{"compound": "MgZnSe2", "space_group": "P3m1", "system": "+1% biaxial strain in the (0001) plane", "method": "DFT (PBEsol)", "wavenumber of the lowest-lying optical phonon at the Brillouin zone centre (negative if imaginary) [cm-1]": 48.56, "average κL at 300 K [W/m·K]": 10.16, "phonon thermal conductivity κph in the plane normal to c at 300 K [W/m·K]": 10.67, "κL along the c axis at 300 K [W/m·K]": 9.156, "isotropic average of the lattice thermal conductivity tensor at 300 K in the absence of isotopic disorder [W/m·K]": 10.72}
{"compound": "tetragonal strontium molybdate", "lab value": "highest zone-centre phonon = 888 cm⁻¹ (spontaneous Raman)", "method": "DFT (PBEsol)", "remark": "without LO-TO splitting", "ω_max(Γ) [cm-1]": 881}
{"compound": "VGa2", "space_group": "P6/mmm", "method": "r2SCAN meta-GGA", "calculated bandgap [eV]": 0.00}
{"compound": "rock salt strontium oxide", "lab value": "bulk modulus = 91.3 GPa (powder)", "method": "DFT (PBEsol)", "bulk elastic modulus [GPa]": 94}
{"compound": "beta-lithium antimonide", "lab value": "Li3Sb (Fm-3m): smallest direct gap = 3.1 eV (film, optical)", "method": "HSE06@PBE", "calculated Eg (direct) [eV]": 3.055}
{"compound": "L12 ScPt3", "space_group": "Pm-3m", "method": "PET-OMAD-S (machine-learned potential)", "remark": "without LO-TO splitting", "ω_max(Γ) [cm-1]": 228}
{"compound": "beta-cristobalite silica", "space_group": "I-42d, tetragonal", "system": "at 8 GPa", "lab value": "SiO2 (P42/mnm) at ambient pressure: optical gap = 8.75 eV (single crystal, 290 K, optical absorption threshold)", "method": "HSE06@PBE", "calculated Eg (direct) [eV]": 8.608}
{"compound": "CaAl2Si2-type BaMg2As2", "space_group": "P-3m1, trigonal", "method": "DFT-LDA", "bulk elastic modulus [GPa]": 53}